* monoclinic gallia, (001)-plane biaxial strain: -1.2%: MACE-MPA-0+D3(BJ) (machine-learned potential) mean atomic volume 11 Å³/atom; vs measured: unstrained Ga2O3 (C2/m): volume 10.44 Å³/atom (273 K, diffraction)
* TlAu3S2 in C2/m: PBE mean atomic volume 27 Å³/atom
* Co2Si2O7 in C2/c: PBE+U mean atomic volume 12 Å³/atom
* VZr7N8 in P-3m1: PBEsol mean atomic volume 12 Å³/atom
* ordered Sn0.125Ge0.125Si0.75 in Cm, Cm ordering, 50% unlike pairs: PET-OMat-S (machine-learned potential) mean atomic volume 22 Å³/atom
* InGaNSb in Pm: PET-OMAD-S (machine-learned potential) mean atomic volume 22 Å³/atom
* K3BrI2 in P-3m1: WC mean atomic volume 41 Å³/atom
* Co3NiSi8 in Pmmm, +4.5% uniaxial strain along [100]: PBE mean atomic volume 13 Å³/atom
* Ba4HfZr3O12 in Im-3m, (001)-plane biaxial strain: -2%: PET-OMAD-S (machine-learned potential) mean atomic volume 14 Å³/atom
* La3In in P6_3/mmc, (10-10)-plane biaxial strain: -1.2%: PET-OMat-S (machine-learned potential) mean atomic volume 33 Å³/atom; vs measured: unstrained La3In (Pm-3m): volume 32.88 Å³/atom (diffraction)
* SnBiSbS4 in I-4m2, at 3 GPa: PET-OMAD-S (machine-learned potential) mean atomic volume 23 Å³/atom
* Mn6GaSn in P-6m2: PET-OMat-S (machine-learned potential) (remark: not the ground state) mean atomic volume 13 Å³/atom
* PdAu in R-3m, uniaxial strain ∥ [1-100]: +1.2%: PET-OMAD-S (machine-learned potential) mean atomic volume 16 Å³/atom
* Sn7C in P-43m, (001)-plane biaxial strain: -3%: GFN1-xTB (tight binding) mean atomic volume 28 Å³/atom
* Mg2TiSiO6 in R3: r2SCAN mean atomic volume 9 Å³/atom
* indium(II) telluride in R3m: PBE+D3(BJ) mean atomic volume 35 Å³/atom; vs measured: InTe (Fm-3m): volume 29.22 Å³/atom (diffraction)
* Ti3MoAl8 in Imm2: PBEsol mean atomic volume 15 Å³/atom
* In2PSb in P3m1: PBEsol mean atomic volume 30 Å³/atom
* BN in P-6m2: vdW-DF2 mean atomic volume 10 Å³/atom; vs measured: BN (F-43m): volume 5.91 Å³/atom (diffraction)
* macedonite (lead titanium oxide): PBEsol mean atomic volume 13 Å³/atom; vs measured: volume 12.68 Å³/atom (298 K, diffraction)
* β-trisilicon tetranitride, optimized under 4 GPa with P63 as input: PBEsol mean atomic volume 10 Å³/atom; vs measured: Si3N4 (P63/m) at ambient pressure: volume 10.39 Å³/atom (150 K, diffraction)
* ordered Hf0.5Zr0.5Se2 in C2/m: vdW-DF-cx mean atomic volume 25 Å³/atom
* cubic perovskite lead metastannate: r2SCAN mean atomic volume 14 Å³/atom; vs measured: PbSnO3 (Fd-3m): volume 15.39 Å³/atom (diffraction)
* ordered MnSe0.5Te0.5 in P-6m2: MACE-MPA-0 (machine-learned potential) mean atomic volume 22 Å³/atom
* TiWO5 in Pmc21, -1% biaxial strain in the (001) plane: PBE mean atomic volume 16 Å³/atom
* ordered Ga0.5Al0.5P in P-4m2: GFN1-xTB (tight binding) mean atomic volume 22 Å³/atom
* ordered Hf0.5Ti0.5O2 in P2_1: PBEsol mean atomic volume 10 Å³/atom
* VW3Ge4Si4 in Imm2: PBE mean atomic volume 14 Å³/atom
* Pb2Hf2N3F3 in Pmmm, pressurized to 16 GPa: r2SCAN+rVV10 mean atomic volume 13 Å³/atom
* MoW2 in I4/mmm: PET-OMat-S (machine-learned potential) mean atomic volume 16 Å³/atom
* Ga6AlAs7 in R3m, uniaxial strain ∥ [1-100]: +3%: PET-OMAD-S (machine-learned potential) mean atomic volume 23 Å³/atom
* Hf5C2N3 in I4/mmm: PBE mean atomic volume 12 Å³/atom